Computed values

crystal, space group, case, method, remark, result, experimental value
ordered Hf0.5Zr0.5Si(0 1 0), Pmc2_1, d_slab = 15.9 Å, MACE-MPA-0 (machine-learned potential), -, E_surf 2.23 J/m2, -
Pd1 Pt1 Si2, Pmn2_1, "Ga dopant on a Si site (site 2 of 2), 12.5% Ga doping", PBEsol, -, unit cell dimension a 3.527 Å; unit-cell edge length b 5.571 Å; cell length c 6.024 Å; mean dopant-site bond length (CN = 8) 2.632 Å; per-atom volume change ΔV/V0 0.529 %, -
Mg1 N2 Ti1, Pnma, "vanadium dopant on a Ti site, 12.5% V doping", PBE, doubtful: the cell isn't fully relaxed, total magnetic moment per cell 0.777 Bohr magnetons; highest spin moment of any atom 0.537 Bohr magnetons, -
Hf2TiC3, I4/mmm, "B substituting for C (next to 5 Hf and 1 Ti), 1 in 15", r2SCAN, -, substitution energy E_sub 1.46 eV, -
2H-WS2, P6_3/mmc, "2D sheet, 3-layer-thick film", rev-vdW-DF2, -, EA 4.22 eV, "WS2 (R3m): electron affinity 3.62 eV (film, 1 layer, inverse photoemission with UPS)"
Hf3 N4 V1, C2/m, -, PBE, -, density of states N(E) averaged over approximately EF ± 0.4 eV 0.445 states/eV per atom, -
As2 S3, P-1, "2D sheet, 2-layer-thick film", HSE06@PBE, -, EA 3.30 eV, -
Al1 In2 N3(0 1 0), Imm2, d_slab = 20.3 Å, revTPSS, -, computed smallest valence-to-conduction band gap at the same k-point 0.586 eV, -
K2PtCl6-type Rb2TiCl6(1 1 1), -, d_slab = 11.4 Å, PBEsol, -, E_surf 0.07 J/m2, -
cotunnite (PbCl2), Pnma, -, HSE06@PBE, -, computed smallest valence-to-conduction band gap at the same k-point 4.965 eV, "band gap 4.86 eV (orthorhombic, 5 K, from n=1 and n=2 excitons, assumed hydrogenic, exciton series)"
AlBN2, Cm, "(010) surface, 5.4 Å film", PBEsol, -, EA 2.98 eV, -
Mo1 S4 Ta1, P-6m2, "I dopant on a S site (next to 3 Ta), 1/16 substitution", PBE+D3(BJ), -, density of states N(E) averaged over approximately EF ± 0.4 eV 0.252 states/eV per atom, -